| compound | space group | functional | volume [Å³/atom] | experiment |
|---|---|---|---|---|
| IrSrSiN | P4/nmm, no. 129 | DFT-r2SCAN | 17 | - |
| Sn2RuZr6 | P-62m, no. 189 | DFT-r2SCAN | 22 | - |
| LuCmV2O8 | I-4m2, no. 119 | DFT-r2SCAN | 13 | - |
| Y5GeSe5 | C2/m, no. 12 | r2SCAN+rVV10 | 26 | - |
| IrTiBa4O8 | Cmmm, no. 65 | DFT-r2SCAN | 15 | - |
| Au4Ag4Cu | I4/mmm, no. 139 | DFT-r2SCAN | 17 | - |
| Ac2Pd2Au | Cmmm | DFT-r2SCAN | 26 | - |
| AlCuI2Br2 | C2, no. 5 | r2SCAN+rVV10 | 32 | - |
| Hf4CN2 | C2/m, no. 12 | DFT-r2SCAN | 14 | - |
| Ba2CmIrO6 | Fm-3m, no. 225 | DFT-r2SCAN | 15 | - |
| C3H3KN10O2 | P-1 | r2SCAN+rVV10 | 11 | - |
| Np3PtK2O12 | R-3m, no. 166 | r2SCAN+U | 17 | - |
| Tl2PbBeCl6 | R3 | r2SCAN+rVV10 | 30 | - |
| LiBaPrO3 | P21/m | DFT-r2SCAN | 17 | - |
| Cd2PuLaAs2O2 | P4mm, no. 99 | DFT-r2SCAN | 20 | - |
| SrRhIrSn2 | P4/nmm | DFT-r2SCAN | 22 | - |
| C10H6Cd2O10 | C2/c | r2SCAN+rVV10 | 10 | volume = 10.29 Å³/atom (293 K, diffraction) |
| Fe4TaTi | F-43m, no. 216 | DFT-r2SCAN | 13 | - |
| Ba2Ag4BiAs3 | P-4m2 | r2SCAN+rVV10 | 24 | - |
| NbCl5 | P21/c | r2SCAN+rVV10 | 26 | volume = 26.72 Å³/atom (diffraction) |
| Y5Si4 | Pnma, no. 62 | DFT-r2SCAN | 23 | - |
| C18H34Ge4S2 | P-1, no. 2 | r2SCAN+rVV10 | 11 | - |
| AlPdO2 | R-3m, no. 166 | DFT-r2SCAN | 10 | - |
| GaNbTi2 | Cmcm, no. 63 | DFT-r2SCAN | 16 | - |